YbC6 (P63/mmc): theory against experiment

Band gap: calculated: PBEsol 0.00 eV; r²SCAN+rVV10 0.00 eV; r²SCAN 0.00 eV | experiment: 0 eV (a metal, no gap)
Highest zone-center phonon (calculated without LO-TO splitting): calculated: PET-OMat-S (machine-learned potential) 1486 cm⁻¹; PBEsol 1505 cm⁻¹ | experiment: 1515 cm⁻¹ (stage-1 graphite intercalation compound, 300 K, micro-Raman)
Lattice constant c: calculated: PBEsol 8.722 Å | experiment: 9.14 Å (stage-1 graphite intercalation compound, A-alpha-A-beta stacking)
Lattice constant a: calculated: PBEsol 4.324 Å | experiment: 4.32 Å (powder)